[PBE] YNb2Mo2N5 (R-3m, no. 166): volume = 11.0 Å³ per atom
[r2SCAN+rVV10] vanadium oxydichloride (VOCl2) (Imm2, no. 44): volume = 18.5 Å³ per atom
[PBE] AgF3 (Cmmm): volume = 16.2 Å³ per atom
[r2SCANh] Sr2BiScO6 (P21/c, no. 14): volume = 13.7 Å³ per atom
[r2SCAN+rVV10] Li2Ba2OTe2 (I4/mmm): volume = 27.6 Å³ per atom
[r2SCANh] rock-salt barium telluride: volume = 44.0 Å³ per atom [lab value: volume = 42.62 Å³/atom (diffraction)]
[r²SCAN] HfB2O5 (Pnnm, no. 58): volume = 12.1 Å³ per atom
[r²SCAN] Li2Be5H12 (P-4): volume = 8.4 Å³ per atom
[PBE] ErPdGa (Pnma): volume = 19.5 Å³ per atom
[r2SCAN+rVV10] AgHgOBr (P21/c): volume = 20.9 Å³ per atom
[r2SCAN+rVV10] TlBa2TaO6 (Fm-3m, no. 225): volume = 14.8 Å³ per atom
[r²SCAN] Re7CoN2 (C2/m, no. 12): volume = 12.5 Å³ per atom
[r²SCAN] YbBeGe (P4/nmm, no. 129): volume = 17.7 Å³ per atom
[r2SCAN+rVV10] CuPtF6 (P-1, no. 2): volume = 11.7 Å³ per atom [lab value: volume = 12.28 Å³/atom (diffraction)]
[PBE] CaAu2Ge2 (I4/mmm, no. 139): volume = 21.2 Å³ per atom [lab value: volume = 20.08 Å³/atom (diffraction)]
[HSEsol] Y2GeCl2 (Pmmn, no. 59): volume = 26.5 Å³ per atom
[r2SCAN+rVV10] Rb2LiMgCl5 (P4/mmm, no. 123): volume = 26.2 Å³ per atom
[r²SCAN] BaCu2P4 (Cmce, no. 64): volume = 18.9 Å³ per atom
[r²SCAN] Mg (Pm-3n): volume = 23.1 Å³ per atom [lab value: Mg (P63/mmc): volume = 23.79 Å³/atom (diffraction)]
[r²SCAN] GeOsS (Pmn21, no. 31): volume = 16.1 Å³ per atom
[r2SCAN+rVV10] AcMoBO6 (P1, no. 1): volume = 13.4 Å³ per atom
[r²SCAN] SrNi2PtO6 (C2, no. 5): volume = 13.1 Å³ per atom
[r2SCAN+rVV10] Zn(OH)2·3H2O (P1, no. 1): volume = 7.2 Å³ per atom
[r2SCAN+rVV10] BaIrSi (P4/nmm, no. 129): volume = 28.0 Å³ per atom